Simulation summary

VPtSe4 (space group C2/m)
functional: rMGGAC
density of states within about 0.2 eV of the Fermi level: 0.417 states/eV per atom
spin polarisation near the Fermi level: 65.77 %
largest spin moment on one atom: 1.613 μB

Cd3Mg2S3Te2 (space group I-4m2)
functional: DFT (PBEsol)
bulk modulus: 50 GPa

C2N2S3 (space group Pnma)
functional: HSE06+D3(BJ)
energy of formation: 0.4 eV/atom

Li2CdSTe (space group P3m1), +1.5% (0001) biaxial strain
functional: DFT (PBEsol)
hole mass (harmonic mean over directions): 0.370 m_e
energy relative to the unstrained cell: 2.108 meV/atom
mean in-plane stress, positive in tension: 1.030 GPa

NbRu2Ni (space group P4/mmm), -3.6% (100) biaxial strain
functional: hybrid DFT (HSE06)
calculated band gap: 0.0 eV

CuGaO2 (space group Pna21), -2.4% uniaxial strain along [001]
functional: DFT (r2SCAN)
volume: 12 Å³/atom
experiment: unstrained CuGaO2 (Pna21): volume 11.90 Å³/atom (293 K, diffraction)

chlorine (space group Cmce), +1.5% [100] uniaxial strain
functional: DSH
remark: doubtful: the step to a band edge, which was taken from another method's bands, may not hold here
calculated band gap: 6.6 eV

Ba2In5Al3 (space group P-4m2), -1.5% biaxial strain in the (001) plane
functional: DFT (r2SCAN)
lattice constant a: 4.768 Å
lattice constant c: 11.86 Å
density: 5.729 g/cm³
mean distance to the nearest neighbour: 2.971 Å
shortest distance from Al to its first shell of neighbours: 2.741 Å
longest distance from Al to its first shell of neighbours: 2.784 Å

PbSn2MgTe4 (space group Pmm2)
functional: PET-OMAD-S (machine-learned potential)
bulk modulus: 43 GPa

CuBi (space group Pmma)
functional: r²SCAN+D3(BJ)
calculated band gap: 0.0 eV
experiment: CuBi (phase not stated): band gap 0 eV (a metal, no gap)

BaSrYNbO6 (space group I-4)
functional: DFT (r2SCAN)
energy of formation: -3.4 eV/atom

HfTiAu2Cu2In2 (space group I-4)
functional: DFT (PBEsol)
energy of formation: -0.2 eV/atom

MnPd8 (space group I4/mmm)
functional: HLE17
net moment: 0.7 μB/atom

Rb2ZrBr6 (space group Fm-3m)
functional: DFT (r2SCAN)
volume: 35 Å³/atom

infinite-layer CaCoO2 (space group P4/mmm), 4 GPa
functional: DFT (r2SCAN)
calculated band gap: 0.0 eV

Ti2Ni4AlGa (space group P4/mmm)
functional: MS1
remark: doubtful: the cell isn't fully relaxed
density of states within about 0.2 eV of the Fermi level: 0.852 states/eV per atom